Relaxed structures from a DFT study of interstitial Cl in Si2ON2 (Cmc21)

They can include metastable forms and reference structures, such as a clean host or a free molecule. Learned potentials proposed many of the starting structures, and made any amorphous part.

A periodic cell (ClN32O16Si32, charge -1), relaxed in r2SCAN with forces of up to 0.24 eV/Å left:
81
Lattice="8.8846 -5.5009 0 -8.8846 -5.5009 0 0 -5.5009 -9.712" pbc="T T T"
Si -1.574 -10.175 -9.711
Si 1.565 -10.176 -9.711
O -4.435 -12.594 -9.498
O 4.426 -12.593 -9.498
O -0.004 -9.809 -9.489
N -2.523 -14.466 -9.005
N 2.515 -14.466 -9.005
N -6.926 -11.688 -8.96
N -1.917 -11.695 -8.963
N 1.908 -11.696 -8.963
N 6.916 -11.687 -8.96
N -2.517 -8.937 -8.968
N 2.509 -8.938 -8.968
Cl -0.004 -13.982 -7.598
Si -1.554 -11.814 -7.271
Si 1.544 -11.816 -7.271
Si -6.076 -9.063 -7.306
Si -2.921 -9.075 -7.294
Si 2.912 -9.075 -7.294
Si 6.067 -9.062 -7.306
Si -1.592 -6.329 -7.289
Si 1.582 -6.329 -7.29
O -4.495 -9.331 -7.087
O 4.486 -9.328 -7.084
O -0.005 -6.621 -7.066
O -0.005 -11.533 -6.841
N -2.511 -13.047 -6.533
N 2.502 -13.048 -6.534
N -6.872 -10.362 -6.507
N 6.862 -10.361 -6.507
N -2.113 -10.334 -6.51
N 2.104 -10.336 -6.512
N -2.499 -7.577 -6.534
N 2.488 -7.577 -6.534
Si -1.585 -10.166 -4.894
Si 1.576 -10.166 -4.895
Si -6.021 -7.416 -4.872
Si -2.876 -7.425 -4.864
Si 2.866 -7.426 -4.865
Si 6.012 -7.415 -4.872
Si -1.584 -4.684 -4.867
Si 1.575 -4.684 -4.866
O -0.004 -9.803 -4.674
O -4.447 -7.108 -4.598
O 4.438 -7.107 -4.599
O -0.004 -4.397 -4.619
N -1.939 -11.68 -4.124
N 1.93 -11.681 -4.125
N -6.419 -8.923 -4.11
N -2.498 -8.927 -4.106
N 2.49 -8.928 -4.107
N 6.41 -8.922 -4.109
N -1.959 -6.185 -4.099
N 1.95 -6.186 -4.099
Si -7.31 -6.322 -2.456
Si 7.3 -6.322 -2.455
Si -2.9 -9.078 -2.45
Si 2.89 -9.079 -2.45
Si -1.578 -6.338 -2.434
Si 1.568 -6.338 -2.434
Si -2.844 -3.575 -2.441
Si 2.835 -3.575 -2.441
O -0.005 -12.111 -2.216
O -4.476 -9.375 -2.214
O 4.467 -9.375 -2.213
O -0.005 -6.664 -2.197
N -2.047 -10.353 -1.702
N 2.037 -10.354 -1.703
N -6.421 -7.578 -1.679
N -2.499 -7.578 -1.683
N 2.489 -7.578 -1.684
N 6.411 -7.577 -1.679
N -1.945 -4.828 -1.676
N 1.936 -4.829 -1.676
O -0.004 -10.015 -0.095
Si -7.292 -4.7 -0.055
Si 7.283 -4.699 -0.055
Si -2.857 -7.433 -0.008
Si 2.848 -7.434 -0.009
Si -2.882 -1.926 -0.013
Si 2.873 -1.927 -0.013
